DFT results

Within PBEsol+DMFT at 600 K with no U on the anions, paramagnetic, tetragonal KLaTcO₄ [P4/nmm, #129] (double counting: following, kelvin: 600) is found to have a calculated paramagnetic-phase band gap from dynamical mean-field theory of 0.0 eV, a largest screened local moment along one axis from paramagnetic DMFT of 2.1 μ_B and a largest DMFT instantaneous on-site magnetic moment (z component) of 2.49 μ_B.
Within PBEsol+DMFT at 600 K, paramagnetic, tetragonal BaLaV₂O₆ [P4/mmm, #123] (double counting: following, kelvin: 600) is found to have a calculated paramagnetic-phase band gap from dynamical mean-field theory of 0.0 eV, a ratio of the DMFT effective mass to the band mass of 2.5, a DMFT electronic specific heat coefficient per formula unit of 34.2 mJ/(mol K²), a largest screened local moment along one axis from paramagnetic DMFT of 1.0 μ_B and a largest DMFT instantaneous on-site magnetic moment (z component) of 1.77 μ_B.
Within PBEsol+DMFT at 600 K with a fixed double counting, paramagnetic, tetragonal Fe₄BN₄ [I4̄, #82] (double counting: fixed, kelvin: 600) is found to have a calculated paramagnetic-phase band gap from dynamical mean-field theory of 0.0 eV, a ratio of the DMFT effective mass to the band mass of 2.9, a DMFT electronic specific heat coefficient per formula unit of 99.6 mJ/(mol K²), a largest screened local moment along one axis from paramagnetic DMFT of 1.4 μ_B and a largest DMFT instantaneous on-site magnetic moment (z component) of 2.31 μ_B.
alpha-Sr₂CrO₄ (double counting: following, kelvin: 600) was studied in PBEsol+DMFT at 600 K, paramagnetic, where its calculated paramagnetic-phase band gap from dynamical mean-field theory equals 0.0 eV, its ratio of the DMFT effective mass to the band mass equals 4.0, its DMFT electronic specific heat coefficient per formula unit equals 103.7 mJ/(mol K²), its largest screened local moment along one axis from paramagnetic DMFT equals 1.9 μ_B and its largest DMFT instantaneous on-site magnetic moment (z component) equals 2.32 μ_B. As measured, Sr2CrO4 (I4/mmm) has a band gap of 0.3 eV (film, in-plane optical conductivity).
Within PBEsol+DMFT at 600 K with a fixed double counting, paramagnetic, tetragonal CoSe [P4/nmm] (double counting: fixed, kelvin: 600) is found to have a calculated paramagnetic-phase band gap from dynamical mean-field theory of 0.0 eV, a ratio of the DMFT effective mass to the band mass of 1.6, a DMFT electronic specific heat coefficient per formula unit of 13.2 mJ/(mol K²), a largest screened local moment along one axis from paramagnetic DMFT of 0.5 μ_B and a largest DMFT instantaneous on-site magnetic moment (z component) of 1.59 μ_B.
Within PBEsol+DMFT at 600 K, paramagnetic, Ca2VO4 [Cmce] (double counting: following, kelvin: 600) is found to have a calculated paramagnetic-phase band gap from dynamical mean-field theory of 0.0 eV, a ratio of the DMFT effective mass to the band mass of 2.4, a DMFT electronic specific heat coefficient per formula unit of 32.7 mJ/(mol K²), a largest screened local moment along one axis from paramagnetic DMFT of 0.7 μ_B and a largest DMFT instantaneous on-site magnetic moment (z component) of 1.57 μ_B.
Within PBEsol+DMFT at 600 K with a fixed double counting, paramagnetic, hexagonal W₃Mn₃Be₂B [P6̄2m, #189] (double counting: fixed, kelvin: 600) is found to have a calculated paramagnetic-phase band gap from dynamical mean-field theory of 0.0 eV, a ratio of the DMFT effective mass to the band mass of 1.2, a DMFT electronic specific heat coefficient per formula unit of 3.3 mJ/(mol K²), a largest screened local moment along one axis from paramagnetic DMFT of 0.1 μ_B and a largest DMFT instantaneous on-site magnetic moment (z component) of 1.85 μ_B.
Within PBEsol+DMFT at 600 K with a fixed double counting, paramagnetic, tetragonal Co₂Ni₂PdZn₅ [P4/mmm, #123] (double counting: fixed, kelvin: 600) is found to have a calculated paramagnetic-phase band gap from dynamical mean-field theory of 0.0 eV, a ratio of the DMFT effective mass to the band mass of 2.0, a DMFT electronic specific heat coefficient per formula unit of 36.0 mJ/(mol K²), a largest screened local moment along one axis from paramagnetic DMFT of 0.7 μ_B and a largest DMFT instantaneous on-site magnetic moment (z component) of 1.45 μ_B.
Within PBEsol+DMFT at 600 K, paramagnetic, CrPt [P63/mmc] (kelvin: 600) is found to have a calculated paramagnetic-phase band gap from dynamical mean-field theory of 0.0 eV, a long-time local moment from DMFT of 4.1 μ_B and a DMFT local moment μ_loc (instantaneous) of 4.21 μ_B.
cubic Sc₂CoNi₃Sn₂ [Pn3̄m, #224] (double counting: fixed, kelvin: 600) was studied in PBEsol+DMFT at 600 K with a fixed double counting, paramagnetic, where its calculated paramagnetic-phase band gap from dynamical mean-field theory equals 0.0 eV, its ratio of the DMFT effective mass to the band mass equals 1.5, its DMFT electronic specific heat coefficient per formula unit equals 20.2 mJ/(mol K²), its largest screened local moment along one axis from paramagnetic DMFT equals 0.5 μ_B and its largest DMFT instantaneous on-site magnetic moment (z component) equals 1.41 μ_B.
orthorhombic Lu₃Co₉In₂ [Cmmm, #65] (double counting: fixed, kelvin: 600) was studied in PBEsol+DMFT at 600 K with a fixed double counting, paramagnetic, where its calculated paramagnetic-phase band gap from dynamical mean-field theory equals 0.0 eV, its ratio of the DMFT effective mass to the band mass equals 2.2, its DMFT electronic specific heat coefficient per formula unit equals 160.7 mJ/(mol K²), its largest screened local moment along one axis from paramagnetic DMFT equals 0.7 μ_B and its largest DMFT instantaneous on-site magnetic moment (z component) equals 1.59 μ_B.
MnCu2Zn [Fm-3m] (double counting: fixed, kelvin: 600) was studied in PBEsol+DMFT at 600 K with a fixed double counting, paramagnetic, where its calculated paramagnetic-phase band gap from dynamical mean-field theory equals 0.0 eV, its largest screened local moment along one axis from paramagnetic DMFT equals 3.4 μ_B and its largest DMFT instantaneous on-site magnetic moment (z component) equals 3.53 μ_B.